| crystal | space group | method | result | experiment |
|---|---|---|---|---|
| YbSbO4 | No. 109 | HSE06 | calculated smallest direct gap 2.76 eV; theoretical density 7.69 g/cm3 | - |
| TaPd6Tl | No. 187 | PBE | atomic volume 16 Å3/atom | - |
| MnMoN | No. 109 | r2SCAN | degree of spin polarisation of a current flowing in the best direction 9 %; maximal altermagnetic spin-splitting energy 1.51 eV; average altermagnetic spin splitting 0.183 eV; stabilization energy of the best altermagnetic state over the best non-altermagnetic state 85.0 meV per magnetic atom | - |
| NaCuMn2F8 | P-1 | r2SCAN+U | atomic volume 12 Å3/atom | - |
| SbXeF7 | No. 11 | r2SCAN+D4 | theoretical density 3.62 g/cm3; ΔE vs. competing phases 18 meV per atom | - |
| Cs2RbCl3 | No. 65 | DD-r2SCANH with spin-orbit coupling | DD-r²SCANH Eg(min. direct) − Eg(fundamental) 0.00 eV | - |
| InNb3O6 | No. 71 | r2SCAN | magnetic moment 0.0 μ_B/atom | - |
| GaSeI | No. 29 | r2SCAN+D4 | magnetic moment 0.0 μ_B/atom | - |
| AgCdInI6 | No. 5 | PBE | theoretical density 2.41 g/cm3; cohesive energy of the solid 1.98 eV per atom | - |
| Cu(OH)F | No. 14 | r2SCAN | formation enthalpy -1.3 eV per atom | - |
| spinel ZnFe2O4 | - | r2SCAN | atomic volume 11 Å3/atom | volume = 10.74 Å³/atom (diffraction) |
| W4FeNiB4 | No. 128 | r2SCAN | formation enthalpy -0.4 eV per atom | - |